[PBE] monoclinic InLi4O6V (space group Cm): volume = 12.1 Å³/atom
[LDA] orthorhombic As3In4N (space group Pmm2), -1% biaxial strain in the (010) plane: volume = 23.4 Å³/atom
[PBE] WNbSi4 (space group P4/mmm): volume = 14.2 Å³/atom
[PBE] cubic silver (Ag) (space group Fm-3m), at 5 GPa: volume = 17.0 Å³/atom; vs measured: Ag (Fm-3m) at ambient pressure: volume = 17.05 Å³/atom (293 K, diffraction)
[PBE] cubic zinc telluride, +1% biaxial strain in the (001) plane: volume = 29.8 Å³/atom; vs measured: unstrained ZnTe (F-43m): volume = 28.08 Å³/atom (diffraction)
[PET-OMat-S (machine-learned potential)] orthorhombic O8TiV2W (space group Cmmm): volume = 11.1 Å³/atom
[rigid-ion Morse (force field)] ZrTiO4 (space group Cmmm), +2% biaxial strain in the (001) plane: volume = 11.9 Å³/atom
[PBE+U] orthorhombic C2FeK2O6 (space group Fdd2): volume = 16.0 Å³/atom